First-principles data

When the neutral O self-interstitial in lanthanum orthovanadate (space group I4₁/a) (48-atom host supercell, chemical potentials taken from the elemental phases) is calculated with HSE (remark: doubtful: it includes the strain energy of another functional's geometry), the ΔE_f is 1.70 eV.

We ran PET-MAD-S 1.6 (machine-learned potential) on In substituting for Ga (site 1 of 4) in Ga₆P₂As₃Sb (space group Pmm2) (site fraction 1/12) and found that its substitution energy is 0.33 eV.

We ran MS-PBEl on AgIn₃P₂Te₂ (space group P4̄m2) and found that its formation enthalpy is -0.23 eV atom⁻¹.

When Rh substituting for Pt in L12 PtNi₃ (site fraction 1/8) is calculated with GGA-PBEsol (remark: doubtful), the total spin moment per cell is 19.64 μ_B.

We ran r2SCAN+rVV10 on the (100) surface of Ni₅Ga₂Sb (space group I4/mmm) (3.7-Å-thick slab) (remark: doubtful: the average over energy may be far from the value at the Fermi level itself, and can even change the other way) and found that its density of states N(E) averaged over approximately E_F ± 0.2 eV is 0.577 states/eV per atom.

We ran HSE on a (010) slab of MgOsO₄ (approximately 13 Å in thickness, {110}-oriented in the parent tetragonal frame, sulfur in place of the outermost oxygen) and found that its calculated band gap is 0.00 eV.

We ran N12-SX on a 2D form of GaAlSeS (space group P3m1) (1L) and found that its calculated band gap is 2.89 eV.

When Ag₇Cu₂ (space group C2/m) is calculated with r2SCAN+SOC (remark: doubtful: it includes the strain energy of another functional's geometry), the formation enthalpy is 0.05 eV atom⁻¹.

We ran HSE on the (100) surface of ordered Ca₃Ga₀.₅Al₀.₅ (space group I4/mmm) (10.5-Å-thick slab) (remark: doubtful: it includes the strain energy of another functional's geometry) and found that its surface energy per unit area is 0.55 J m-2.

When Br substituting for Se (next to 3 Mg and 3 Pb) in MgPbSe₂ (space group C2/m) (site fraction 1/16) is calculated with r²SCAN (remark: doubtful), the substitution energy is 0.35 eV.

When Cs₂PbSn₂Te₄ (space group C2/m) is calculated with r²SCAN, the hole effective mass (harmonic mean over directions) is 0.510 m₀.

We ran r²SCAN on the (001) surface of wolframite-type InVO4 (space group P2/c) (9.8 Å film) and found that its valence band maximum below the vacuum level is 7.08 eV.

We ran HSE on Sr₂MoWO₈ (space group I4̄m2) and found that its calculated band gap is 5.77 eV.

We ran PBEsol+DMFT on Ni substituting for Si in Ag₂ZnSiO₄ (space group Pc) (site fraction 1/4) and found that its largest long-lived d-shell local moment in the paramagnetic state is 2.642 μ_B and its largest instantaneous d-shell moment m_inst is 2.718 μ_B.

When Hf substituting for W (site 1 of 2) in Ta2W2Mo3P7 (space group P3m1) (1 in 8) is calculated with r²SCAN, the density of states N(E) averaged over approximately E_F ± 0.4 eV is 0.337 states/eV per atom.

When La₃W₂N₆ (space group I4/mmm) is calculated with r2SCAN+SOC (remark: doubtful: it includes the strain energy of another functional's geometry), the formation enthalpy is -1.30 eV atom⁻¹.

We ran GGA-PBEsol on NaPb4B3N6 (space group Im-3m) and found that its K_0 is 83 GPa.

We ran HISS+SOC on the (010) surface of zirconium(IV) oxide (space group C2/m) (7.4-Å-thick slab) and found that its valence band maximum below the vacuum level is 7.88 eV.

We ran PBEsol+D3(BJ) on the (101̄1) surface of CaMg₃ (space group P6₃/mmc) (15.7-Å-thick slab) and found that its density of states N(E) averaged over approximately E_F ± 0.2 eV is 0.666 states/eV per atom.

When the (110) surface of Pb2SeTe (space group Pmn21) (12.6 Å film) is calculated with HLE16 (remark: doubtful: the cells may differ in a second way, such as a distortion that only some of them made, so their differences needn't come from the stated change), the calculated direct band gap is 1.236 eV. Experimentally, bulk PbSe0.5Te0.5 (alloy, Fm-3m) has a band gap of 0.3 eV (300 K, optical gap).

When the (0001) surface of Fe₇Ni₂ (space group P3̄m1) (14.6-Å-thick slab) is calculated with r²SCAN, the surface energy per unit area is 2.95 J m-2.

When In substituting for Bi in BaPd₄Bi₂ (space group P4₂/mnm) (site fraction 1/8) is calculated with MACE-MPA-0 (machine-learned potential), the substitution energy is -0.27 eV.

When Sb₂SnSe₅ (space group P1) is calculated with HSE06+D3(BJ), the calculated max. energy gap near E_F is 2.095 eV and the calculated HOMO-LUMO gap is 2.095 eV.

We ran r²SCAN on S substituting for Cl in K2MgCl2I2 (space group I4/mmm) (1 in 10) and found that its substitution energy is 2.77 eV.

When Fe substituting for Cu in RuCo₂Cu (space group P4/mmm) (site fraction 1/8) is calculated with GGA-PBEsol (remark: doubtful), the density of states N(E) averaged over approximately E_F ± 0.4 eV is 1.290 states/eV per atom, the spin polarisation in the vicinity of the Fermi level is -26.54 %, the total spin moment per cell is 32.03 μ_B and the max. atomic spin moment m_s is 1.735 μ_B.

When Cu substituting for Cr in cubic Laves phase TiCr₂ (site fraction 1/16) is calculated with PET-OMat-S (machine-learned potential), the substitution energy is 0.79 eV.

When Sr₈RhAu₂ (space group C2/m) is calculated with r2SCAN+SOC, the density of states N(E) averaged over approximately E_F ± 0.4 eV is 0.661 states/eV per atom.

We ran GGA-PBEsol on a (001) slab of La₃Pt₂Cu₄ (t_film ≈ 8 Å, surface ∥ parent {10-11}_hex, Ni replacing the outermost Cu) and found that its E_vac − E_F is 3.02 eV.

When Zr2TiVS8 (space group P-3m1) is calculated with r2SCAN+D3(BJ), the max. atomic spin moment m_s is 1.291 μ_B.

When Rh substituting for Co in YCo₂AlC (space group Cmcm) (site fraction 1/12) is calculated with GGA-PBEsol, the substitution energy is -0.51 eV.

When the (100) surface of Ir₃Zn₇ (space group C2/m) (6.7-Å-thick slab) is calculated with DFT-LDA, the density of states N(E) averaged over approximately E_F ± 0.2 eV is 0.362 states/eV per atom.

We ran HISS on the (100) surface of TaCo₄Ga₃ (space group I4/mmm) (10.2-Å-thick slab) and found that its calculated band gap is 0.00 eV.